Simulation summary

| formula | symmetry | case | measured | functional | remark | result |
|---|---|---|---|---|---|---|
| BeHg$_{4}$S$_{5}$ | No. 160 | - | - | PET-OMat-S (machine-learned potential) | without LO-TO splitting | maximum zone-center phonon frequency (no LO-TO splitting) 597 cm-1 |
| Bi2S3 | Pccn | +2.4% biaxial strain in the (001) plane, other dimensions held | Bi2S3 (Pnma): smallest direct gap 1.7 eV (electrodeposited film) | optB88-vdW | - | calculated min. direct gap 1.709 eV |
| Pb$_{2}$Si$_{7}$C | No. 160 | - | - | PBEsol | - | mean atomic volume 21.3 Å³ per atom |
| La$_{2}$SnBr$_{2}$ | No. 164 | - | - | MVS | - | CBM effective mass 0.34 m0 |
| SbAl3N2P2 | P3m1 | - | - | PBEsol | - | density of states within about 0.2 eV of the Fermi energy 0.194 states/eV per atom |
| HfZr$_{2}$TiN$_{4}$ | No. 5 | - | - | mBEEF | - | calculated bandgap 0.00 eV |
| AgCd$_{2}$AlSe$_{4}$ | No. 1 | P1 chemical order, 50% hetero-pairs | - | PET-OMat-S (machine-learned potential) | - | ΔE relative to the Cm configuration -1.517 meV/atom |
| GeBi$_{6}$Te$_{10}$ | No. 166 | biaxially strained by -3.6% in the (0001) plane, cell otherwise fixed | - | PET-MAD-S 1.6+D3(BJ) (machine-learned potential) | - | strain-induced change in total energy 22.94 meV/atom; mean in-plane stress (negative in compression) -3.328 GPa |
| PbHg$_{3}$SeTe$_{3}$ | No. 25 | - | - | HSE06 | - | mass per unit volume 7.197 g/cm^3; average nearest-neighbor distance ⟨d$_{NN}$⟩ 2.809 Å; unit-cell edge length a 4.699 Å; unit-cell edge length b 9.300 Å; unit cell dimension c 6.709 Å; average distance from the Hg site to its 4 nearest neighbors 2.830 Å |
| Ti$_{2}$Se$_{3}$ | No. 166 | - | - | BEEF-vdW | - | mean atomic volume 21.8 Å³ per atom |
| Ti$_{3}$Ag | No. 221 | - | Ti3Ag (P4/mmm): volume 17.31 Å³/atom (diffraction) | PBEsol | - | mean atomic volume 16.4 Å³ per atom |
| Ag$_{2}$CdSiSe$_{2}$Te$_{2}$ | No. 5 | - | - | rSCAN | doubtful: it includes the strain energy of another functional's geometry | ΔE$_{f}$ -0.31 eV atom⁻¹ |